Simulation summary

RbBa$_3$As$_2$H (Imm2, No. 44) was studied in r2SCAN meta-GGA, where its formation energy equals -1.0 eV/atom.

TeSeO4 (P21) was studied in HSE06+D3, where its theoretical E$_g$^dir equals 4.29 eV and its mass density equals 5.34 g/cc. Measurements on TeSeO4 (Cc) find a density of 4.927 g/cm³ (X-ray diffraction).

RbGaSbH (P3m1, No. 156) (temperature: 300, bands: hse06, carriers: electrons, doping: 19) was studied in r²SCAN's bands fitted to HSE06's (with spin-orbit coupling), where its SOC-included HSE06 gap of the input bands equals 1.14 eV.

Within r2SCAN meta-GGA, AuZn$_5$ (P$\bar{6}$2m, No. 189) is found to have a mass density of 9.99 g/cc, a ΔE vs. competing phases of 1 meV/atom, an E$_{coh}$ of 1.92 eV/atom and a density of states at the Fermi level of 0.15 per eV per atom.

K$_4$BaSi$_3$O$_9$ (Ama2, No. 40) was studied in G₀W₀@r²SCAN (with r²SCAN's spin-orbit coupling added), where its theoretical E$_g$^dir (G0W0+SOC) equals 7.47 eV and its theoretical minimum direct gap minus fundamental gap from G0W0 with spin-orbit coupling equals 0.00 eV.

Within HSE06 hybrid DFT, NaAsF$_6$ (sodium hexafluoroarsenate) (I4/m, No. 87) is found to have a theoretical E$_g$^dir of 8.16 eV.

Ga$_2$BiAs (P$\bar{4}$m2, No. 115) was studied in r²SCAN+rVV10, where its plasmonic FOM (−Re ε/Im ε) at 1064 nm equals 0.00, its optical reflectivity at a wavelength of 1064 nm equals 44 %, its daylight transmittance at a film thickness of 10 nm equals 33 % and its absolute reflectance anisotropy between polarizations at 1064 nm equals 3 points.

Within r2SCAN meta-GGA, AcInAlH (P3m1, No. 156) is found to have a net magnetic moment μ of 0.0 μB/atom.

Within r2SCAN meta-GGA, L12 ScIr3 (Pm-3m) is found to have a solar absorptivity of a planar surface of 30 %, a plasmonic FOM (−Re ε/Im ε) at 633 nm of 0.32, an optical reflectivity at a wavelength of 633 nm of 66 %, a daylight transmittance at a film thickness of 10 nm of 16 %, an absolute reflectance anisotropy between polarizations at 633 nm of 0 points and an average interband ε$_2$ from 800 to 2500 nm of 58.2.

NaCaCuO2 (I4mm) was studied in LAK, where its mean atomic volume equals 14 Å3/atom.

TiNbS$_4$ (Pmma, No. 51) was studied in r2SCAN meta-GGA, where its mass density equals 3.66 g/cc, its ΔE vs. competing phases equals 101 meV/atom, its E$_{coh}$ equals 5.08 eV/atom and its density of states at the Fermi level equals 0.17 per eV per atom.

AgHgPS$_4$ (Pc, No. 7) was studied in TASK, where its theoretical offset of the lowest direct gap above the band gap from the TASK meta-GGA equals 0.14 eV.

AuICl$_2$ (C2/m, No. 12) was studied in HSE06 hybrid DFT, where its theoretical bandgap energy equals 1.7 eV.

LiScPdPt (F$\bar{4}$3m, No. 216) was studied in DFT (PBEsol), where its mass density equals 9.63 g/cc and its density of states at the Fermi level equals 0.35 per eV per atom.

LaAgNb4O12 (Pm) was studied in r2SCAN meta-GGA, where its mass density equals 5.51 g/cc, its ΔE vs. competing phases equals 24 meV/atom and its E$_{coh}$ equals 6.53 eV/atom.

Within HSE06, on the structure from r²SCAN, LiTlMoO$_4$ (R3, No. 146) is found to have an electronic contribution to the relative permittivity at the HSE06 level of 3.13.

Within DFT (PBEsol), Na$_2$PbMgO$_4$ (P2/m, No. 10) is found to have a mass density of 5.84 g/cc.

Within anisotropic Eliashberg theory in r²SCAN, LaScS$_2$ (R$\bar{3}$m, No. 166) is found to have a superconducting transition temperature from anisotropic Eliashberg theory with the r2SCAN functional of 0.5 K.

Within HSE06 hybrid DFT, Y$_2$MoO$_6$ (I4$_1$/acd, No. 142) is found to have a formation energy of -3.0 eV/atom.

KSeCN (potassium selenocyanate) (P$\bar{1}$, No. 2) was studied in r²SCAN+rVV10 (remark: without LO-TO splitting), where its highest Γ-point phonon frequency equals 2114 1/cm. When KSeCN (P21/c) is measured, the highest zone-centre phonon is 2074 cm⁻¹ (powder, Raman).

Within r2SCAN meta-GGA, CaZr$_2$Se$_4$ (P2/m, No. 10) is found to have a smallest principal value of ħω_p of 1.58 eV, a solar absorptivity of a planar surface of 62 %, a plasmonic FOM (−Re ε/Im ε) at 633 nm of 0.00, an optical reflectivity at a wavelength of 633 nm of 22 % and a VLT of a 10 nm film of 56 %.

CaPdAu (Pnma, No. 62) was studied in r²SCAN, from the optical spectrum, where its plasma frequency ω$_p$ of the free electrons equals 4.79 eV.

In$_3$SeS$_2$ (Cm, No. 8) was studied in r²SCAN+rVV10, averaged at 300 K, where its average effective mass of holes equals 0.39 mₑ.

Within r2SCAN meta-GGA, CdZnSi$_2$O$_6$ (C2/c, No. 15) is found to have an effective hole mass m$_h$* along the direction of largest mass of 15.48 mₑ, an energy separation between the highest and second-highest valence bands at the VBM k-point of 0.38 eV, a minimum energy separation to the next conduction band for states near the CBM of 2.51 eV, a minimum splitting between the top two valence bands near the VBM of 0.13 eV, a splitting between the spin-up and spin-down conduction band minima of 0.00 eV and a magnitude of the exchange splitting of the valence band edge of 0.00 eV.

RbHgSb (P6$_3$/mmc, No. 194) was studied in optB86b-vdW, where its mass density equals 6.16 g/cc, its ΔE vs. competing phases equals -39 meV/atom and its density of states at the Fermi level equals 0.04 per eV per atom.

Ba3SnO3Te (P63mc) was studied in r2SCAN meta-GGA, where its theoretical Kane energy at the minimum direct band gap equals 0.00 eV.

ZrSiTe (zirconium silicon telluride) (I4/mmm, No. 139) was studied in r²SCAN+rVV10, where its mass density equals 5.96 g/cc, its E$_{coh}$ equals 5.28 eV/atom and its density of states at the Fermi level equals 0.112 per eV per atom. Experimentally, ZrSiTe (tetragonal, P4/nmm) has a density of 6.309 g/cm³ (X-ray density from lattice parameters).

Within HSE06+D3, K$_2$PdBr$_6$ (potassium hexabromopalladate(IV)) (Fm$\bar{3}$m, No. 225) is found to have a theoretical E$_g$^dir of 1.26 eV, a mass density of 4.28 g/cc and a ΔE vs. competing phases of -31 meV/atom.

Within r²SCAN, for the best-conducting or the mean polarisation, Na$_3$RhSi (P4/nmm, No. 129) is found to have an energy of the first plasmon for the polarisation of highest conductivity or averaged over polarisations of 6.96 eV.

Within r²SCAN+rVV10, Sr$_2$Pb$_2$BrCl$_7$ (Pm, No. 6) is found to have a formation energy of -2.1 eV/atom.

CdTeO4 (P2/c) was studied in HSE06 hybrid DFT, where its theoretical E$_g$^dir equals 2.86 eV, its mass density equals 6.58 g/cc and its ΔE vs. competing phases equals 21 meV/atom.

LiAlTe$_2$ (lithium aluminum telluride) (Pna2$_1$, No. 33) was studied in r2SCAN meta-GGA, where its mass density equals 3.95 g/cc, its ΔE vs. competing phases equals -54 meV/atom and its E$_{coh}$ equals 3.28 eV/atom.